Calculations on NbRhNi2 (P4/mmm) with PBEsol yield a B0 of 248 GPa.

Calculations on ordered ZrCuGa0.5Al0.5 (P-6m2, hexagonal) with LDA yield a mean density of states in a window of roughly ±0.2 eV centred on EF of 0.818 states/eV per atom.

Calculations on Y2Pt3PdAl2 (P3m1) with AM05 yield a mean density of states in a window of roughly ±0.2 eV centred on EF of 0.531 states/eV per atom.

With PBEsol, we obtain for ordered Hf0.5Ti0.5B2 (Pmmm, orthorhombic) a longitudinal sound velocity vl (polycrystalline) of 8.592 km/s, a transverse wave speed cT in a polycrystalline solid of 5.611 km/s and an elastic Debye temperature θD of 877.1 K.

With r²SCAN, we obtain for Zn2Pt3W (P4/mmm, tetragonal) (remark: without LO-TO splitting) a top zone-centre optical mode of 205 1/cm.

Calculations on ordered Ca4Sn0.5Ge0.5P (I4/mmm, tetragonal) (2 GPa) with PET-OMat-S (machine-learned potential) (remark: without LO-TO splitting) yield a top zone-centre optical mode of 231 1/cm.

Calculations on zinc-blende BeS with PBEsol yield a lattice thermal conductivity (κxx + κyy + κzz)/3 at room temperature of 182.0 W/(m K) and an average lattice thermal conductivity of the isotopically pure crystal at room temperature of 201.3 W/(m K).

With PBEsol, we obtain for InGa2PBi2 (I-4m2, tetragonal) (remark: doubtful; metallic, and in good metals electrons carry most of the heat; the lattice part leaves out scattering by electrons, so may be too high) a lattice thermal conductivity (κxx + κyy + κzz)/3 at room temperature of 1.482 W/(m K), a κL,c(300 K) of 0.952 W/(m K) and an average lattice thermal conductivity of the isotopically pure crystal at room temperature of 1.485 W/(m K).

Calculations on Sc2Ti2BiSb (I4mm) with r²SCAN yield an enthalpy of formation of -0.65 eV atom⁻¹.

Calculations on wurtz-kesterite ZnCu2SiS4 (biaxial ε∥ = -1.5%, (001) plane) with PBEsol yield a total energy per atom referenced to zero strain of 4.003 meV/atom and a mean in-plane normal stress in the tension-positive convention of -2.442 GPa.

Calculations on CrSbF6 (R-3, rhombohedral) (applied [1-100]–[0001] shear of +3%) with HSE06 yield an average nearest-neighbor distance of 1.947 Å, a shortest Sb nearest-neighbour distance of 2.184 Å and a first-shell Sb bond distance (max.) of 2.205 Å.

Calculations on TiO3 (R-3m, rhombohedral) with PBEsol yield a mean atomic volume of 14.0 Å3/atom.

Calculations on Al3B2NAs4 (R3m, rhombohedral) with HISS (remark: doubtful) yield a calculated smallest direct gap of 0.440 eV.

In experiments on Ti6O (P-31m), a = 5.13, c = 4.74 Å (diffraction). With r²SCAN, we obtain for Ti6O (P-31m, trigonal) a unit-cell edge length a of 5.103 Å, a lattice parameter c of 4.726 Å, a mass per unit volume of 4.723 g/cc, an average nearest-neighbor distance of 2.088 Å, a shortest O nearest-neighbour distance of 2.088 Å and a first-shell O bond distance (max.) of 2.088 Å.

With HSE06, we obtain for ordered NaBa0.5Sr0.5As (P-4m2, tetragonal) an alloy formation enthalpy from the F-43m parent compounds NaSrAs and NaBaAs of 5.908 meV/atom.

Calculations on ordered BaZn0.5Cd1.5AlSi (C2, monoclinic) with optB88-vdW (remark: doubtful: it includes the strain energy of another functional's geometry) yield an enthalpy of formation of -0.31 eV atom⁻¹.